Formula, Symmetry, Case, Theory, Remark, Result, lab value
SnSiO4, "I41md, no. 109", lattice parameters set to GeSiO4 values, GGA-PBEsol, -, mean nearest-neighbor separation 1.737 Å; ⟨d⟩ from the Sn site to its 6 NNs 1.939 Å, -
half-Heusler yttrium platinum antimonide, -, -1% (001) biaxial strain, GGA-PBE, -, lowest zone-centre optic mode frequency (negative when imaginary) 125.0 cm-1, -
BaPbRu2O6, "Imm2, no. 44", -, GGA-PBE, -, net magnetic moment μ 0.4 Bohr magnetons per atom, -
GeSi3C3Sn, Pmm2, -1.5% uniaxial strain along [100], TPSS, -, theoretical band gap Eg 0.0 eV, -
LiZrNbAg, Pmm2, -, r²SCAN, -, volume per atom 18 A^3/atom, -
Cr3Si, Fm-3m, -, DFT-LDA, doubtful: it includes the strain energy of another functional's geometry, formation enthalpy -0.2 eV/atom, "Cr3Si (Pm-3n): formation enthalpy -30 kcal/mol, or -0.325 eV/atom (298 K)"
Ga5AlAs6, Cm, -, GFN1-xTB (tight binding), -, θD from the mean sound velocity 283.8 K, -
Sn2S3Se, -, two-dimensional crystal, LAK, doubtful, EA 5.0 eV, -
WMoP2I2, "P-6m2, no. 187", -, MS2, -, electronic DOS in a window of about ±0.2 eV centered on the Fermi energy 0.630 states/eV per atom, -
Mg5ZnS6, "C2/m, no. 12", "ε_[100] = +2%, uniaxial", WC, -, volume per atom 18 A^3/atom, -
MgSn3O4, Cm, at 5 GPa, revPBE, -, volume per atom 17 A^3/atom, -
tetragonal perovskite strontium stannate, -, -1.5% (100) biaxial strain, rigid-ion Morse (force field), -, volume per atom 13 A^3/atom, unstrained SrSnO3 (Pnma): volume 13.07 Å³/atom (diffraction)
SnO2, P63/mmc, -, PET-OMat-S (machine-learned potential), -, volume per atom 29 A^3/atom, SnO2 (P42/mnm): volume 11.97 Å³/atom (diffraction)
AlB3Sb4, "P-43m, no. 215", +2.25% shear deformation between [001] and [110], GGA-PBEsol, doubtful: it includes the strain energy of another functional's geometry, ΔE vs. the undeformed cell 1.891 meV atom⁻¹, -
CsAu3O2, "P-3m1, no. 164", lattice parameters set to CsAg3O2 values, HSE06+D3(BJ), -, theoretical band gap Eg 2.4 eV, -
Sn3SiO8, "R-3, no. 148", +0.8% (0001) biaxial strain, mBJ, -, average electron effective mass 0.24 m_0, -
HfTaSiGe, Pmm2, -, PET-OMAD-S (machine-learned potential), doubtful: it relaxed to a cell whose proportions differ from the given one's by over 8%; without LO-TO splitting, maximum zone-center phonon frequency (no LO-TO splitting) 376 cm-1, -
YAg2P2, I4/mmm, on the lattice of YNi2P2, GGA-PBEsol, -, electronic DOS in a window of about ±0.2 eV centered on the Fermi energy 0.349 states/eV per atom, -
Sn2GeSi2, "R3m, no. 160", -, MACE-MPA-0 (machine-learned potential), -, elastic constant C44 18.48 GPa, -
Nb, Im-3m, -, r²SCAN, -, volume per atom 18 A^3/atom, volume 17.98 Å³/atom (diffraction)
Cs2SnBr3I3, "Fmm2, no. 42", +1.5% (001) biaxial strain, LAK, -, theoretical Eg^dir 0.986 eV, "unstrained Cs2SnBr3I3 (cubic, Fm-3m): band gap 1.43 eV"
Hf2ZrS2Se4, "Cm, no. 8", at 4 GPa, PET-MAD-S 1.6+D3(BJ) (machine-learned potential), -, volume per atom 22 A^3/atom, -
VRuSb, F-43m, on the lattice of NbRuSb, LDA+SOC, -, bulk modulus 129 GPa, -
GaAl2BAs4, "P3m1, no. 156", -, PET-MAD-S 1.6 (machine-learned potential), -, volume per atom 21 A^3/atom, -
CuAgCl2, "P4/mmm, no. 123", -, LDA+SOC, doubtful: the gap is so narrow that the bands may be crossed or inverted, theoretical Eg^dir 1.061 eV, -
LaLuAl2O6, "I-42m, no. 121", "ε_[001] = +2.4%, uniaxial", GGA-PBEsol, -, hole conductivity effective mass (directional harmonic mean) 0.946 m_0, -
Mo2RuCu, P4mm, on the lattice of Ti2RuCu, LAK, -, electronic DOS in a window of about ±0.2 eV centered on the Fermi energy 0.897 states/eV per atom; average vF 2.785 10⁵ m/s, -
Sn, Fm-3m, -, revPBE+D3(BJ), -, volume per atom 27 A^3/atom, "Sn (I41/amd): volume 27.06 Å³/atom (298 K, diffraction)"
TiInP2, P4/mmm, on the lattice of ScInP2, DFT-LDA, -, net magnetic moment μ 0.0 Bohr magnetons per atom, -
β-Ge3N4, P63/m, +0.5% biaxial strain in the (0001) plane, GGA-PBEsol, -, theoretical Eg^dir 1.980 eV, -
MgCdTe2, "R3m, no. 160", -, HSE, -, theoretical Eg^dir 2.046 eV, -
Zr2In3Al3, "P-4m2, no. 115", "+3% uniaxial deformation along [001], cell otherwise fixed", GGA-PBE, -, mean nearest-neighbor separation 3.040 Å; minimum distance from Zr to its nearest neighbors 3.038 Å; maximum distance from Zr to its first-shell neighbors 3.152 Å, -